Computed values

[r²SCAN+D3(BJ)+SOC] zincblende ZnSe: cell volume per atom = 22.4 A^3/atom; vs lab value: volume 22.55 Å³/atom (diffraction)
[r²SCAN] HgBi3 (space group I4/mmm): cell volume per atom = 29.9 A^3/atom
[PET-OMat-S+D3(BJ) (machine-learned potential)] CaCdI4 (space group P2/m): cell volume per atom = 37.4 A^3/atom
[PET-OMat-S (machine-learned potential)] Ti5Nb2NiSi8 (space group Pm), biaxial ε∥ = +2%, (001) plane: cell volume per atom = 15.2 A^3/atom